First-principles data

Task: estimate the HSE06 result for PZT 50/50 [I4mm].
Answer: theoretical electronic band gap 3.41 eV

Q: What does G0W0 with spin-orbit coupling give for HfScNaO<sub>4</sub> [Pmc2<sub>1</sub>]?
A: The theoretical electronic band gap is 6.65 eV.

Q: What does HSE06 give for PdMnO<sub>4</sub> [P2<sub>1</sub>/c]?
A: The theoretical electronic band gap is 1.52 eV.

Q: What does G0W0 with spin-orbit coupling give for Zn5SeS4 [I-4]?
A: The theoretical electronic band gap is 3.47 eV.

Q: What does r2SCAN give for mu-Ni<sub>6</sub>Ta<sub>7</sub>?
A: The theoretical electronic band gap is 0.00 eV.

Q: What does r2SCAN give for ZrTm<sub>4</sub>N<sub>5</sub> [C2/m] (remark: 4f levels left out)?
A: The theoretical electronic band gap is 0.00 eV.

Measurements on SrPbO3 (Pnma) find a band gap of 1.76 eV (optical).
Task: estimate the HSE06 result for orthorhombic strontium plumbate [Pnma].
Answer: theoretical electronic band gap 1.38 eV

In experiments on Cu3YSe3 (trigonal, P-3), the band gap is 0.88 eV (thermal gap from conductivity).
Task: estimate the HSE06 result for Cu<sub>3</sub>YSe<sub>3</sub> [R-3].
Answer: theoretical electronic band gap 1.96 eV